Simulation summary

Formula, Symmetry, System, Theory, Volume per atom [Å^3/atom], lab value
trigonal ordered ZrS0.25Te1.75, P3m1, -, r2SCAN+rVV10, 30.1, -
Cu2ZnGeTe4, I-4, +1% uniaxial strain along [100], SevenNet-l3i5 (machine-learned potential), 28.0, -
α-quartz silicon(IV) oxide, -, at 12 GPa, Vashishta (force field), 10.0, SiO2 (P3121) at ambient pressure: volume 12.58 Å³/atom (diffraction)
trigonal TaNb2MoP4, P3m1, -, SCAN, 15.5, -
trigonal Ba2MgS3, P-3m1, -, r2SCAN meta-GGA, 27.3, -
orthorhombic ordered Sn0.5Ge0.25Si0.25, Fmm2, -1.5% biaxial strain in the (100) plane, PET-MAD-S 1.6 (machine-learned potential), 28.9, -
theta-aluminium oxide, -, +2.4% uniaxial strain along [100], DFT (PBEsol), 9.5, unstrained Al2O3 (C2/m): volume 9.37 Å³/atom (diffraction)
hexagonal Ti3Mo3Ge2Si, P-62m, -, HSE12s, 15.2, -
Ca2MgIn3Zn4, C222, -, HSE06 hybrid DFT, 22.9, -
CdP2, I4122, -, r2SCAN meta-GGA, 22.4, CdP2 (Pna21): volume 23.07 Å³/atom (diffraction)
rhombohedral NaIO3 (sodium iodate), R3c, -, PET-OMAD-S (machine-learned potential), 15.1, NaIO3 (Pna21): volume 14.94 Å³/atom (diffraction)
monoclinic Cu2GeSe3 (copper germanium selenide), Cc, -, DFT (PBEsol), 21.1, "volume 21.48 Å³/atom (293 K, diffraction)"
chalcopyrite CuBS2, -, -, PBEsol+D3, 13.7, -
cubic Ca4Ni, Pm-3m, -, HSE06 hybrid DFT, 35.4, -
AgGa4AlSe8, P-42m, -, r2SCAN+SOC, 25.0, -
tetragonal V2Tl, I4/mmm, -, DFT (PBEsol), 15.9, -
MoNi3, R-3m, -, r2SCAN meta-GGA, 12.0, MoNi3 (Pmmn): volume 11.90 Å³/atom (diffraction)
A15 Cr3Ge, -, -3% biaxial strain in the (001) plane, MS2, 11.1, -
orthorhombic PtGe2 (platinum digermanide), Pnnm, +3.6% uniaxial strain along [001], r2SCAN meta-GGA, 18.0, unstrained PtGe2 (Pnnm): volume 17.39 Å³/atom (diffraction)
tetragonal AlGa2PAs2, I-4m2, +1% uniaxial strain along [100], DFT-LDA, 21.5, -
orthorhombic Nb2Pd, Fmmm, -, rev-vdW-DF2, 16.8, -
B-Ta2O5, C2/c, -, r2SCAN meta-GGA, 12.0, Ta2O5 (Pmmm): volume 12.73 Å³/atom (diffraction)
rhombohedral In2Al5P3As4, R3m, -, DFT-LDA, 22.8, -
trigonal MoSi5C6, P3m1, -, r2SCAN meta-GGA, 10.8, -
alpha-stannous sulfide, -, +1% biaxial strain in the (100) plane, r2SCAN meta-GGA, 25.9, unstrained SnS (Pnma): volume 24.54 Å³/atom (diffraction)
Mg3Zn3SSe2Te3, Pm, -, r2SCAN meta-GGA, 27.0, -
Sr4BaZn, P4/mmm, -, r2SCAN meta-GGA, 48.1, -
monoclinic ordered Cs1.5Rb0.5AuP, Pm, -, r2SCAN meta-GGA, 34.3, -
trigonal Sc2O2Te, P-3m1, -, HSE06 hybrid DFT, 15.8, -
rhombohedral Al6WO12, R-3, -, SevenNet-0 (machine-learned potential), 9.3, -
tetragonal CsPb2F5, I4/mmm, -1.6% uniaxial strain along [100], WC, 18.9, -
tetragonal ordered Mg0.75Zn0.25O, P4/nmm, -0.75% biaxial strain in the (001) plane, rigid-ion Morse (force field), 9.3, -